First-principles data

* CdCrF6 in R-3: r²SCAN+U calculated smallest direct gap 1.12 eV
* GeLi2O6Te in R3: r2SCAN calculated smallest direct gap 4.30 eV; vs measured: band gap 4.65 eV (powder, diffuse reflectance)
* ordered Rb0.5Na0.5AlH2 in P2_1/m: HSE06 calculated smallest direct gap 1.43 eV
* manganese rhenium technetium oxide (Mn2ReTcO6) in R3: r2SCAN calculated smallest direct gap 1.04 eV
* calcium vanadium nitride (Ca3VN3) in Cmcm: HSE06 calculated smallest direct gap 1.89 eV
* PbO·2H2O in Cmc2_1: HSE06 calculated smallest direct gap 3.05 eV
* Cl3Li4NbSe2 in P-6m2: HSE06+D3 calculated smallest direct gap 1.87 eV
* Cs3BeHBr4 in C2/m: HSE06+D3 calculated smallest direct gap 5.91 eV, theoretical density 3.93 g/cm^3
* SnPSeS2 in Pc: HSE06 calculated smallest direct gap 2.49 eV
* GeO6Sr2W in R3: HSE06 calculated smallest direct gap 3.07 eV
* CaCsN3O6 in R3: HSE06 calculated smallest direct gap 4.83 eV, theoretical density 2.94 g/cm^3, decomposition energy ΔE_d (compound minus competing phases) 112 meV per atom
* O2SSc2 in P6_3/mmc: HSE06 calculated smallest direct gap 3.76 eV, theoretical density 3.80 g/cm^3
* silver platinum chloride (Ag2PtCl6) in R-3: HSE06 calculated smallest direct gap 2.86 eV, bandgap calculated with spin–orbit coupling (SOC) 2.78 eV
* F3Sb in R-3: r²SCAN+D4 calculated smallest direct gap 5.73 eV
* NiAs-type MnSe: r²SCANh calculated smallest direct gap 2.65 eV, theoretical density 5.54 g/cm^3; vs measured: MnSe (F-43m): band gap 3.4 eV (film); MnSe (Fm-3m): density 5.45 g/cm³
* AsGaH2 in P2_13: HSE06 calculated smallest direct gap 4.10 eV
* cesium sodium scandium iodide (Cs2NaScI6) in Fm-3m: r²SCAN+rVV10 calculated smallest direct gap 2.57 eV; vs measured: optical gap 3.1 eV (powder, diffuse reflectance)
* KNdO2 in R-3m: HSE06 (remark: 4f levels left out) calculated smallest direct gap 5.19 eV
* BCuP2Se6 in P1: r²SCAN+rVV10 calculated smallest direct gap 1.23 eV
* Li2AuO2 in C2/m: r2SCAN calculated smallest direct gap 2.24 eV
* Ba3ZnTa2O9 in P-3m1: r2SCAN calculated smallest direct gap 4.17 eV
* Lu4O5S in C2/c: r2SCAN calculated smallest direct gap 4.36 eV
* GeKLaSe4 in P2_1: HSE06 calculated smallest direct gap 2.64 eV
* cesium iridium fluoride (CsIrF6) in R-3: r2SCAN calculated smallest direct gap 0.50 eV
* ZnMnVO4 in Imma: r²SCAN+U calculated smallest direct gap 0.06 eV
* As2PtS6Tl2 in P-3: HSE06 calculated smallest direct gap 1.83 eV
* potassium calcium manganese oxide (KCaMnO4) in Fdd2: r2SCAN calculated smallest direct gap 1.83 eV
* PtBrCl in Pmn21: HSE06 calculated smallest direct gap 2.74 eV
* Br4ClInPb2 in I4/mcm: HSE06 calculated smallest direct gap 3.29 eV
* Cr2O7Si2 in P-31m: r²SCAN+U calculated smallest direct gap 3.75 eV
* rubidium manganese iodide (RbMn2I5) in C2: HSE06 calculated smallest direct gap 4.38 eV
* ClMgNbS2 in P3m1: HSE06 calculated smallest direct gap 1.75 eV